## BiGe2SbTe5 [Cm], (010)-oriented surface, thickness t = 9.2 Å
PBE results
remark: doubtful: the gap is so narrow that the bands may be crossed or inverted
calculated electronic band gap: 0.12 eV

## Ge5Si3Sn2 [Cm], Sb at the Sn position (site 2 of 2), site fraction 1/6
PBE results
ΔE_sub: 0.47 eV

## O3Sc2 [R-3c], (0001)-oriented surface, thickness t = 9.4 Å
r2SCAN results
E_vac − E_VBM: 8.46 eV

## NbO [Pm-3m], (110)-oriented surface, thickness t = 6.9 Å
LDA results
surface energy γ: 3.13 J/m²

## O6ReSr2Ti [Fm-3m], La at the Sr position, site fraction 1/8
r2SCAN results
density of electronic states g(E) within roughly 0.4 eV on either side of the Fermi level: 0.162 states/eV per atom
spin polarization near E_F: -7.49 %
total magnetic moment per cell: 10.7 μ_B
maximum local spin moment: 2.071 μ_B

## Cu5Ni, film, in (010) orientation,, ca. 11 Å thick, outermost copper exchanged for gold
WC results
density of electronic states g(E) within roughly 0.2 eV on either side of the Fermi level: 0.376 states/eV per atom

## SSeW, neutral W-site vacancy in a sheet, 36-atom host supercell, chemical potentials taken from the elemental phases
LDA results
remark: doubtful: it includes the strain energy of another functional's geometry
E_f: 6.12 eV

## HfSi2Ti [Pmn21], (010)-oriented surface, thickness t = 6.6 Å
PBE results
remark: doubtful: it includes the strain energy of another functional's geometry
surface energy γ: 2.56 J/m²

## AlSb2Sc [R3m]
PET-OMAD-S (machine-learned potential) results
single-crystal elastic constant C44: 1.97 GPa
polycrystalline Poisson's ratio ν (Hill average): 0.424

## Ti2CN [R-3m], O substituting for N, 25% O
PBE results
density of electronic states g(E) within roughly 0.4 eV on either side of the Fermi level: 0.344 states/eV per atom

## CdSe2TeZn2 [P3m1]
PBE results
harmonic average of the effective mass of holes over crystal directions: 0.163 m_e
alloy formation enthalpy from the P3m1 parent compounds CdZn2Se3 and CdZn2Te3: 11.65 meV per atom

## CdMg3SSeTe2 [Pmm2]
PBEsol results
electron effective mass: 0.18 m_e

## Al3Ni2Pt [Cmmm], (100)-oriented surface, thickness t = 8.3 Å
rev-vdW-DF2 results
density of electronic states g(E) within roughly 0.2 eV on either side of the Fermi level: 0.441 states/eV per atom

## In2Ga4Se3Te2S, sheet
PBEsol results
remark: doubtful: the cell and its end members may not have kept one structure
mixing energy relative to isostructural In6Se3Te2S and Ga6Se3Te2S sheets: 7.094 meV per atom

## MgO, film, in (001) orientation,, ca. 8 Å thick, outermost magnesium exchanged for zinc
PBE results
CBM depth below vacuum: 3.51 eV

## MgZnGe2O6 [R3]
MACE-MPA-0 (machine-learned potential) results
K_0: 159 GPa

## MoReSe4 [Pmma]
PBE+D3(BJ) results
calculated electronic band gap: 0.00 eV

## HfSi4Ti [Amm2], neutral Si-site vacancy (site 3 of 4), 30-atom host supercell, chemical potentials taken from the elemental phases
revTPSS results
remark: doubtful: it includes the strain energy of another functional's geometry
E_f: 1.88 eV

## AsFeLi [P4/nmm], (100)-oriented surface, thickness t = 7.6 Å
PBE results
remark: doubtful
density of electronic states g(E) within roughly 0.2 eV on either side of the Fermi level: 0.678 states/eV per atom

## BiSbSnTe4 [R3m], 2D sheet, number of layers: 1
LDA results
cleaving energy: 0.30 J/m²

## GeSiTi [C2/c], (001)-oriented surface, thickness t = 8.6 Å
PBE results
work function: 3.86 eV

## HfZrO4 [Pmmn], (100) surface, 7.2 Å film
PBE results
average nearest-neighbour interatomic distance: 2.023 Å
film thickness (nucleus to nucleus): 5.735 Å
smallest interatomic separation: 2.006 Å

## AlO3Sc [R32]
HSE06 results
calculated largest eigenvalue gap in the neighborhood of the Fermi level: 6.374 eV
calculated energy gap between occupied and unoccupied states: 6.374 eV

## Al5CuIr [P-6m2]
PW91 results
density of electronic states g(E) within roughly 0.4 eV on either side of the Fermi level: 0.403 states/eV per atom

## α-AgGaO2 [R-3m], (11-20)-oriented surface, thickness t = 4.5 Å
LDA results
calculated electronic band gap: 0.84 eV
expt.: bulk AgGaO2 (R-3m): optical gap = 2.4 eV (powder, optical onset)

## Ge5Si [Cm], neutral Si-on-Ge antisite defect (site 3 of 5), +1.5% equibiaxial strain in (11-20) ∥ cubic {110}, supercell size: 24 atoms
HSE06 results
remark: doubtful: the step to a band edge, which was taken from another method's bands, may not hold here
calculated largest eigenvalue gap in the neighborhood of the Fermi level: 0.428 eV
calculated energy gap between occupied and unoccupied states: 0.428 eV

## Al2Ga2InSb5 [R3m], (11-20)-oriented surface, thickness t = 4.4 Å
PBEsol results
surface energy γ: 0.45 J/m²

## Zr2Pt3S3Se7 [P3m1], neutral Pt vacancy (site 1 of 3), 45-atom cell, from the pure elements
LDA results
remark: doubtful: it includes the strain energy of another functional's geometry
E_f: 3.82 eV

## BiCu2Sn [P-6m2]
AM05 results
remark: doubtful
density of electronic states g(E) within roughly 0.4 eV on either side of the Fermi level: 0.384 states/eV per atom

## ThRhSi3 [I4mm], (100) surface, 8.5 Å film
r2SCAN+SOC results
remark: doubtful: it includes the strain energy of another functional's geometry
surface energy γ: 1.30 J/m²

## Ni2PI [Cm], (010) surface, 5.6 Å film
PBE results
work function: 4.86 eV

## Al3Sn [I4/mmm]
PET-OMAD-S (machine-learned potential) results
formation energy: 0.13 eV atom⁻¹